compound & space group & functional & remark & average volume per atom [Å³/atom] & lab value \\
\hline
MgSe$_4$V$_2$ & C2/m, no. 12 & DFT-PBEsol & - & 19 & - \\
VSe2 & P63/mmc & r²SCAN+D3(BJ) & - & 20 & - \\
Ag$_2$O$_3$S & P2$_1$/c, no. 14 & PET-OMAD-S (machine-learned potential) & - & 14 & volume 14.69 Å³/atom (diffraction) \\
MgO & Fm-3m & vdW-DF2 & - & 10 & volume 9.34 Å³/atom (diffraction) \\
BaSI & C2/m & DFT-PBEsol & - & 35 & - \\
RbCO & Fmmm & MACE-MPA-0 (machine-learned potential) & - & 20 & - \\
Ag$_4$Au$_2$MgPd & Fmmm, no. 69 & EAM (force field) & - & 17 & - \\
ordered In$_{0.5}$Al$_{0.5}$As$_{0.75}$Sb$_{0.25}$ & Cm, no. 8 & r²SCAN+SOC & - & 27 & - \\
B2 ZrCo & Pm-3m & SevenNet-l3i5 (machine-learned potential) & not the ground state & 16 & volume 16.09 Å³/atom (diffraction) \\
RbTlTaSBr5 & Imm2 & PET-MAD-S 1.6 (machine-learned potential) & - & 32 & - \\
MoReSn$_2$W$_2$ & Cmcm, no. 63 & r²SCAN+rVV10 & - & 18 & - \\
CN$_2$VW$_2$ & P$\bar{6}$m2, no. 187 & DFT-PBEsol & - & 10 & - \\
ordered FeAsTe$_{0.5}$Se$_{0.5}$ & P$\bar{1}$, no. 2 & DFT-r2SCAN & - & 17 & - \\
ordered In$_{0.5}$Al$_{0.25}$Ga$_{0.25}$P$_{0.5}$As$_{0.5}$ & P2, no. 3 & r²SCAN0 & - & 24 & - \\
Ag$_4$Au$_3$ & C2/m, no. 12 & PET-OMat-S (machine-learned potential) & - & 18 & - \\
PdPtAg7 & P-6 & EAM (force field) & - & 17 & - \\
Lu$_6$O$_{12}$Te & R$\bar{3}$, no. 148 & MACE-MPA-0+D3(BJ) (machine-learned potential) & - & 13 & - \\
CRhV$_2$ & P6$_3$/mmc, no. 194 & PET-OMat-S (machine-learned potential) & - & 12 & - \\
AgMgP & F$\bar{4}$3m, no. 216 & PET-OMat-S (machine-learned potential) & - & 19 & - \\
FePd$_2$Pt$_2$ & Cm, no. 8 & DFT-r2SCAN & - & 15 & - \\
As$_2$GaK$_2$Li & Cmce, no. 64 & MACE-MPA-0 (machine-learned potential) & - & 25 & volume 24.63 Å³/atom (diffraction) \\
OZn & I4/m, no. 87 & SevenNet-l3i5 (machine-learned potential) & - & 15 & OZn (P63mc): volume 11.90 Å³/atom (293 K, diffraction) \\
LaO$_2$ & C2/m, no. 12 & DFT-r2SCAN & - & 16 & - \\
CdLi$_2$Tl & F$\bar{4}$3m, no. 216 & DFT-PBEsol & - & 19 & - \\
HMg$_2$N & Fd$\bar{3}$m, no. 227 & PET-MAD-S 1.6 (machine-learned potential) & - & 11 & - \\
BaO$_6$RuSb$_2$Sr$_2$ & P3m1, no. 156 & DFT-PBEsol & - & 16 & - \\
InP & P42/mnm & DFT-r2SCAN & - & 27 & InP (F-43m): volume 25.03 Å³/atom (diffraction) \\
AgGaSc & Immm, no. 71 & SevenNet-0 (machine-learned potential) & - & 19 & - \\
Ga$_3$GePd$_4$ & R3, no. 146 & DFT-r2SCAN & - & 15 & - \\
Au$_2$Cu$_2$LiZr & Imm2, no. 44 & MACE-MPA-0 (machine-learned potential) & - & 17 & - \\
BN & Fmm2 & rev-vdW-DF2 & - & 9 & BN (F-43m): volume 5.91 Å³/atom (diffraction) \\
AuCu$_4$Sc$_5$ & P4/mmm, no. 123 & DFT-r2SCAN & - & 17 & - \\